First-principles data

Compound; Symmetry; Case; Method; Remark; Result; expt.
(110)-oriented L10 CuNi surface; -; 7.0 Å slab; LDA; -; density of states within about 0.2 eV of the Fermi level 1.672 states/eV per atom; -
Al3Mg; Cmmm; neutral Al_Mg, supercell size: 32 atoms; PBEsol; doubtful: the k-mesh, or the interpolation on it, may be too coarse; density of states within about 0.4 eV of the Fermi level 0.350 states/eV per atom; -
PAsO4; Pnma; two-dimensional (2D) nanosheet, 1L; rev-vdW-DF2; doubtful; hole mass (harmonic mean over directions) 4.097 m_e; -
In2ScAlN4; Cm; (010) surface, 5.2 Å film; PET-OMat-S+D3(BJ) (machine-learned potential); -; surface energy 1.8 J/m²; -
CoNiCu; C2/m; -; PET-OMat-S (machine-learned potential); -; bulk modulus 175 GPa; -
(001)-oriented NaKTe surface; Pnma; 4.7 Å slab; PET-OMat-S (machine-learned potential); -; surface energy 0.2 J/m²; -
(010)-oriented Pt2SiGe surface; Pmc2_1; 18.3 Å slab; PBE; -; work function 4.6 eV; -
InAlN2; I-42d; (110) surface, 8.4 Å film; PBE; -; electron affinity 4.4 eV; -
(110)-oriented Sn4Pt surface; Ccce; 8.4 Å slab; PBE; -; work function 4.1 eV; Sn4Pt (orthorhombic Sn4Pt, Ccce): work function 4.7 eV (film, (010) face, photoemission secondary electron cut-off)
W2NbTa; P2/m; neutral v_Ta, 32 atoms per supercell, pure elements as reference; r²SCAN; -; formation energy 3.8 eV; -
SnZrHfSe6; -; two-dimensional (2D) nanosheet; PBE; -; electron affinity 5.7 eV; -
zincblende gallium antimonide; F-43m; Pb_Ga, 1-in-16 replacement; PW91; doubtful: it includes the strain energy of another functional's geometry; substitution energy 0.9 eV; -
(010)-oriented PdPtGe2 surface; P2_1/m; 5.5 Å slab; LDA; -; work function 4.9 eV; -
(100)-oriented BiBaO2Br surface; I4mm; 8.1 Å slab; PBEsol; -; ionization potential 4.9 eV; -
(111)-oriented vacancy-ordered double perovskite cesium hafnium chloride surface; -; 6.0 Å slab; HSE06@PBE; -; calculated smallest direct gap 5.927 eV; bulk Cs2HfCl6 (Fm-3m): optical gap 5.6 eV (powder, photoluminescence excitation maximum of the intrinsic 375 nm emission)
ZrPbBr6; P312; -; SCAN; -; calculated smallest direct gap 2.971 eV; -